DFT (r2SCAN) predicts that Pd2Ga3 (#164) has a ρ of 8.648 g cm⁻³, an average distance from each atom to its closest neighbor of 2.532 Å, a length of lattice vector a of 4.252 Å, a unit-cell edge length c of 5.176 Å and a first-shell ⟨d⟩ at the Ga site of 2.768 Å.
r2SCAN+rVV10 gives WSTe (#12) a ρ of 8.689 g cm⁻³, an average distance from each atom to its closest neighbor of 2.526 Å, a length of lattice vector a of 13.91 Å, a unit cell dimension b of 3.311 Å, a unit-cell edge length c of 5.712 Å and a conventional-cell β of 93.30 degrees.
DFT (r2SCAN) gives Mo4AlSnC2 (P-6m2) a ρ of 8.200 g cm⁻³, an average distance from each atom to its closest neighbor of 2.303 Å, a length of lattice vector a of 3.104 Å, a unit-cell edge length c of 13.43 Å and a mean distance between the molybdenum site and the 3 closest atoms of 2.122 Å.
DFT (r2SCAN) gives TaPt2 (#63) a ρ of 19.62 g cm⁻³, an average distance from each atom to its closest neighbor of 2.718 Å, a length of lattice vector a of 8.437 Å, a unit cell dimension b of 4.809 Å, a unit-cell edge length c of 4.766 Å and a smallest separation between any platinum atom and another atom of 2.718 Å. Measurements on it find a = 8.403, b = 4.785, c = 4.744 Å (diffraction, on the paper's own axes).
DFT (r2SCAN) predicts that ScTe (scandium monotelluride) (#129) has a ρ of 5.583 g cm⁻³, an average distance from each atom to its closest neighbor of 2.918 Å, a length of lattice vector a of 4.017 Å, a unit-cell edge length c of 6.363 Å and a smallest separation between any scandium atom and another atom of 2.918 Å. In the lab, ScTe (hexagonal, P63/mmc) shows a density of 5.65 g/cm³ (298 K).
DFT (r2SCAN) gives TaNb3C4 (I4/mmm) a ρ of 9.397 g cm⁻³, an average distance from each atom to its closest neighbor of 2.231 Å, a length of lattice vector a of 4.472 Å, a unit-cell edge length c of 8.974 Å and a C–neighbour distance averaged over the 2 closest atoms of 2.233 Å.
DFT (PBEsol) predicts that Rb2NaNbSe4 (#121) has a ρ of 4.034 g cm⁻³, an average distance from each atom to its closest neighbor of 2.722 Å, a length of lattice vector a of 8.252 Å, a unit-cell edge length c of 7.287 Å and a mean distance between the rubidium site and the 14 closest atoms of 3.751 Å.
DFT (PBEsol) gives TaIrRuAl (#160) a ρ of 14.19 g cm⁻³, an average distance from each atom to its closest neighbor of 2.670 Å, a length of lattice vector a of 4.361 Å, a unit-cell edge length c of 10.68 Å and a mean distance between the ruthenium site and the 8 closest atoms of 2.671 Å.
DFT (r2SCAN) predicts that BaSrAlNbO6 (#216) has a ρ of 5.972 g cm⁻³, an average distance from each atom to its closest neighbor of 2.118 Å, a length of lattice vector a of 7.885 Å, a Sr–neighbour distance averaged over the 12 closest atoms of 2.788 Å and a Ba–neighbour distance averaged over the 12 closest atoms of 2.788 Å.
DFT (r2SCAN) gives CsRbMg2Cl6 (#225) a ρ of 3.104 g cm⁻³, an average distance from each atom to its closest neighbor of 2.731 Å, a length of lattice vector a of 10.09 Å, a Rb–neighbour distance averaged over the 12 closest atoms of 3.566 Å and a Cs–neighbour distance averaged over the 12 closest atoms of 3.566 Å.
DFT (r2SCAN) predicts that SnHfO3 (#160) (initial space group R3c) has a ρ of 7.975 g cm⁻³, an average distance from each atom to its closest neighbor of 2.058 Å, a length of lattice vector a of 5.868 Å, a unit-cell edge length c of 7.231 Å and a smallest separation between any tin atom and another atom of 2.212 Å.
r2SCAN+rVV10 gives CaGeI4 (#12) a ρ of 4.528 g cm⁻³, an average distance from each atom to its closest neighbor of 3.032 Å, a length of lattice vector a of 15.76 Å, a unit cell dimension b of 4.340 Å, a unit-cell edge length c of 7.575 Å and a conventional-cell β of 118.5 degrees.
DFT (r2SCAN) predicts that NiRh2Zn3 (#123) has a ρ of 10.01 g cm⁻³, an average distance from each atom to its closest neighbor of 2.533 Å, a length of lattice vector a of 2.960 Å, a unit-cell edge length c of 8.721 Å and a mean distance between the rhodium site and the 13 closest atoms of 2.714 Å.
hybrid DFT (HSE06) predicts that Cs2Ag2HfSe2S2 (#5) has a ρ of 5.147 g cm⁻³, an average distance from each atom to its closest neighbor of 2.755 Å, a length of lattice vector a of 14.37 Å, a unit cell dimension b of 6.313 Å, a unit-cell edge length c of 6.274 Å and a conventional-cell β of 90.28 degrees.
DFT (r2SCAN) predicts that Cs2AlCl5 (I4mm) has a ρ of 2.831 g cm⁻³, an average distance from each atom to its closest neighbor of 2.588 Å, a length of lattice vector a of 7.538 Å, a unit-cell edge length c of 9.703 Å and a mean distance between the aluminum site and the 5 closest atoms of 2.268 Å.
DFT (r2SCAN) gives NbMo (#74) a ρ of 9.375 g cm⁻³, an average distance from each atom to its closest neighbor of 2.756 Å, a length of lattice vector a of 3.218 Å, a unit cell dimension b of 4.518 Å, a unit-cell edge length c of 9.202 Å and a smallest separation between any molybdenum atom and another atom of 2.737 Å.
DFT (r2SCAN) predicts that Sr2OS (#166) has a ρ of 4.207 g cm⁻³, an average distance from each atom to its closest neighbor of 2.748 Å, a length of lattice vector a of 3.947 Å, a unit-cell edge length c of 19.60 Å and a mean distance between the strontium site and the 6 closest atoms of 2.809 Å.
DFT (r2SCAN) gives Ca2RhCuN (P4/mmm) a ρ of 4.674 g cm⁻³, an average distance from each atom to its closest neighbor of 2.368 Å, a length of lattice vector a of 4.957 Å, a unit-cell edge length c of 3.768 Å and a mean distance between the copper site and the 22 closest atoms of 3.559 Å.
HSE06+D3 gives AlS (aluminum monosulfide) (#194) a ρ of 2.223 g cm⁻³, an average distance from each atom to its closest neighbor of 2.301 Å, a length of lattice vector a of 3.547 Å, a unit-cell edge length c of 16.19 Å and a mean distance between the aluminum site and the 4 closest atoms of 2.372 Å.
DFT (r2SCAN) gives V2Pd (#69) a ρ of 8.389 g cm⁻³, an average distance from each atom to its closest neighbor of 2.570 Å, a length of lattice vector a of 3.284 Å, a unit cell dimension b of 4.122 Å, a unit-cell edge length c of 12.18 Å and a smallest separation between any palladium atom and another atom of 2.635 Å.
DFT (r2SCAN) predicts that VO2 (vanadium dioxide) (#225) has a ρ of 5.270 g cm⁻³, an average distance from each atom to its closest neighbor of 2.040 Å, a length of lattice vector a of 4.711 Å and a mean distance between the vanadium site and the 8 closest atoms of 2.040 Å. Measurements on VO2 (P21/c) find a density of 4.65 g/cm³ (specific gravity).
DFT (r2SCAN) gives La3CuN (#123) a ρ of 6.948 g cm⁻³, an average distance from each atom to its closest neighbor of 2.617 Å, a length of lattice vector a of 3.801 Å, a unit-cell edge length c of 8.176 Å and a mean distance between the copper site and the 8 closest atoms of 3.169 Å.
DFT (r2SCAN) predicts that TaNi2Al3 (P4/mmm) has a ρ of 7.901 g cm⁻³, an average distance from each atom to its closest neighbor of 2.534 Å, a length of lattice vector a of 2.850 Å, a unit-cell edge length c of 9.812 Å and a mean distance between the tantalum site and the 12 closest atoms of 2.857 Å.
DFT (PBEsol) predicts that SnPbGe2CSi3 (#6) has a ρ of 5.443 g cm⁻³, an average distance from each atom to its closest neighbor of 2.220 Å, a length of lattice vector a of 6.241 Å, a unit cell dimension b of 4.022 Å, a unit-cell edge length c of 6.909 Å and a conventional-cell β of 93.49 degrees.
hybrid DFT (HSE06) gives Mg2CdZn3S6 (P3m1) a ρ of 4.369 g cm⁻³, an average distance from each atom to its closest neighbor of 2.574 Å, a length of lattice vector a of 3.663 Å, a unit-cell edge length c of 17.98 Å and a mean distance between the sulfur site and the 6 closest atoms of 2.592 Å.
DFT (r2SCAN) predicts that Ba2Cu3O5 (#65) has a ρ of 6.062 g cm⁻³, an average distance from each atom to its closest neighbor of 2.076 Å, a length of lattice vector a of 3.980 Å, a unit cell dimension b of 19.46 Å, a unit-cell edge length c of 3.858 Å and a Ba–neighbour distance averaged over the 8 closest atoms of 2.774 Å.
DFT (r2SCAN) predicts that LiAlGe (#216) has a ρ of 3.342 g cm⁻³, an average distance from each atom to its closest neighbor of 2.581 Å, a length of lattice vector a of 5.961 Å and a mean distance between the germanium site and the 8 closest atoms of 2.581 Å. Measurements on it find a = 5.977 Å (MgAgAs type).
DFT (r2SCAN) predicts that Cd2Hg3S5 (#160) has a ρ of 6.359 g cm⁻³, an average distance from each atom to its closest neighbor of 2.555 Å, a length of lattice vector a of 4.181 Å, a unit-cell edge length c of 51.07 Å and a mean distance between the sulfur site and the 4 closest atoms of 2.558 Å.
DFT (r2SCAN) predicts that Cd3ZnTe4 (#160) has a ρ of 5.648 g cm⁻³, an average distance from each atom to its closest neighbor of 2.766 Å, a length of lattice vector a of 4.554 Å, a unit-cell edge length c of 44.85 Å and a mean distance between the tellurium site and the 4 closest atoms of 2.795 Å.
DFT (r2SCAN) gives primitive-mixed CuAu copper zinc tin sulfide a ρ of 4.605 g cm⁻³, an average distance from each atom to its closest neighbor of 2.320 Å, a length of lattice vector a of 5.405 Å, a unit-cell edge length c of 5.424 Å and a smallest separation between any tin atom and another atom of 2.441 Å. When Cu2ZnSnS4 (kesterite, I-4) is measured, the density is 4.6 g/cm³ (X-ray density from cell and atomic weights, approximate).
DFT (r2SCAN) gives Cs2K2OAt2 (#139) a ρ of 4.364 g cm⁻³, an average distance from each atom to its closest neighbor of 3.061 Å, a length of lattice vector a of 5.581 Å, a unit-cell edge length c of 19.06 Å and a mean distance between the potassium site and the 2 closest atoms of 2.791 Å.
DFT (r2SCAN) gives InGa5Sb5As (P3m1) a ρ of 5.501 g cm⁻³, an average distance from each atom to its closest neighbor of 2.624 Å, a length of lattice vector a of 4.335 Å, a unit-cell edge length c of 21.28 Å and a mean distance between the antimony site and the 4 closest atoms of 2.677 Å.